First-principles data

Calculations on Cd2MgCl6 (C2/m) with HSE06+D3 yield a lattice constant a of 16.19 Å, a lattice constant b of 3.783 Å, a lattice constant c of 7.428 Å, a density of 3.435 g/cm³, a mean distance to the nearest neighbour of 2.567 Å and a β of the conventional cell of 101.0 °. Calculations on silica (P1) with HSE06 yield a lattice constant a of 4.920 Å, a lattice constant b of 7.096 Å and a lattice constant c of 7.093 Å. Calculations on L12 NiFe3 with GGA-PBEsol yield a lattice constant a of 3.501 Å, a density of 8.752 g/cm³, a mean distance to the nearest neighbour of 2.476 Å and a shortest distance between two atoms of 2.476 Å. Calculations on GaLuB2O5N (P1) (pair arrangement: intermediate) with HSE06 yield a lattice constant a of 4.767 Å, a lattice constant b of 4.744 Å, a lattice constant c of 10.68 Å and a shortest distance between the two N atoms of 2.947 Å. Calculations on Ga2Sc6O (Fm-3m) with r²SCAN yield a lattice constant a of 8.740 Å. Calculations on substitutional Pb on the Al site (PbAl) (site 1 of 3) in Al4Au3MgSr2 (C222) (substitution level 1/12) with r²SCAN yield a lattice constant a of 6.343 Å, a lattice constant b of 6.355 Å, a lattice constant c of 11.05 Å, a mean distance from the doped site to its 4 nearest neighbours of 2.827 Å and a change in volume per atom of 2.167 %. With r²SCAN, we obtain for substitutional C on the O site (CO) (3-fold site) in AgPdO3 (Cmmm) (substitution level 1/18) a lattice constant a of 7.243 Å, a lattice constant b of 10.42 Å, a lattice constant c of 3.121 Å, a mean distance from the doped site to its 3 nearest neighbours of 1.993 Å and a change in volume per atom of 0.044 %. Calculations on Ir3Ni5 (Cmmm) with r²SCAN yield a lattice constant a of 7.108 Å, a lattice constant b of 7.345 Å and a lattice constant c of 3.661 Å. Calculations on substitutional H on the O site (HO) (site 1 of 3) in Zr3Sr2O8 (C2/m) (substitution level 1/16) with HSE06 yield a lattice constant a of 11.83 Å, a lattice constant b of 6.647 Å, a lattice constant c of 5.435 Å, a mean distance from the doped site to its 3 nearest neighbours of 2.238 Å and a change in volume per atom of 0.419 %. Calculations on ZnRh3Hf4 (I4/mmm) with r²SCAN yield a lattice constant a of 4.639 Å and a lattice constant c of 13.07 Å. With r²SCAN, we obtain for substitutional S on the O site (SO) (next to 6 Sr) in ordered Sr0.75Ca0.25O (Pm-3m) (substitution level 1/16) a lattice constant a of 5.152 Å, a mean distance from the doped site to its 6 nearest neighbours of 2.735 Å and a change in volume per atom of 4.202 %. With r²SCAN, we obtain for Sr substituting for Ca in Ca2Rh3Pt (R-3m) (1 in 8) a lattice constant a of 5.317 Å, a lattice constant c of 13.22 Å, a mean distance from the doped site to its 16 nearest neighbours of 3.193 Å and a change in volume per atom of 0.964 %. Calculations on ordered Sn0.5Si0.125Ge0.375 (Pm) with r²SCAN yield a lattice constant a of 7.469 Å, a lattice constant b of 4.280 Å and a lattice constant c of 14.21 Å. With r²SCAN, we obtain for Al3InZn4Sr2 (C222) a lattice constant a of 6.176 Å, a lattice constant b of 6.182 Å and a lattice constant c of 11.21 Å. Calculations on Ag3VTe4 (Pmn21) with r²SCAN yield a lattice constant a of 8.733 Å, a lattice constant b of 7.617 Å and a lattice constant c of 7.398 Å. With GGA-PBEsol, we obtain for ordered FeIn0.25Al0.75 (Pmmm) a lattice constant a of 2.924 Å, a lattice constant b of 4.119 Å, a lattice constant c of 8.220 Å, a density of 7.030 g/cm³, a mean distance to the nearest neighbour of 2.474 Å and a mean distance from In to its 8 nearest neighbours of 2.567 Å. Calculations on PdPt3Ca2Ge4 (C222) with GGA-PBEsol yield a lattice constant a of 6.014 Å, a lattice constant b of 6.027 Å and a lattice constant c of 10.19 Å. With r²SCAN, we obtain for substitutional Cd on the In site (CdIn) (site 3 of 4) in AlIn2PSb2 (P3m1) (substitution level 1/16) a lattice constant a of 4.366 Å, a lattice constant c of 21.70 Å, a mean distance from the doped site to its 4 nearest neighbours of 2.755 Å and a change in volume per atom of -0.470 %. Calculations on ordered Ba1.5Sr1.5Mg (C2/m) with r²SCAN yield a lattice constant a of 8.529 Å, a lattice constant b of 22.17 Å, a lattice constant c of 6.023 Å, a density of 2.979 g/cm³, a mean distance to the nearest neighbour of 3.820 Å and a mean distance from Sr to its 4 nearest neighbours of 3.870 Å. With r²SCAN, we obtain for Zn substituting for Be in BeAg2SnSe4 (I-42m) (1 in 4) a lattice constant a of 5.601 Å, a lattice constant c of 12.70 Å, a mean distance from the doped site to its 4 nearest neighbours of 2.455 Å and a change in volume per atom of 1.761 %. Experiment gives Na2SO3 (P-3) a = 5.44, c = 6.13 Å (G3_2). Calculations on Na2SO3 (P-3) with r²SCAN yield a lattice constant a of 5.449 Å and a lattice constant c of 6.055 Å. With r²SCAN, we obtain for substitutional In on the W site (InW) in a sheet of MoWSSe3 (substitution level 1/6) a lattice constant a of 3.336 Å, a lattice constant b of 5.775 Å, a height between the outermost atoms of 3.424 Å, a mean distance from the doped site to its 6 nearest neighbours of 2.690 Å and a change in area per atom of 3.200 %. As measured, BiFeO3 (R3c) has a = 5.571, c = 13.858 Å (rhombohedrally distorted perovskite, single crystal, hexagonal setting, single-crystal diffraction). With r²SCAN, we obtain for rhombohedral bismuth ferrite (R3c) a lattice constant a of 5.574 Å and a lattice constant c of 13.83 Å. As measured, SrPO3F (P21/c) has a = 6.717, b = 7.118, c = 8.67 Å (293 K, powder X-ray diffraction, on the paper's own axes). Calculations on strontium monofluorophosphate (P2_1/c) with r²SCAN yield a lattice constant a of 6.706 Å, a lattice constant b of 7.117 Å and a lattice constant c of 8.724 Å.